C9H9Cl3 (P-1): theory against experiment

### Volume
| source | value | notes |
|---|---|---|
| r2SCAN+rVV10 | 10.5 Å³/atom | calculated |
| experiment | 11.35 Å³/atom | 262 K, diffraction |
| experiment | 11.01 Å³/atom | 118 K, diffraction |
| experiment | 11.17 Å³/atom | 190 K, diffraction |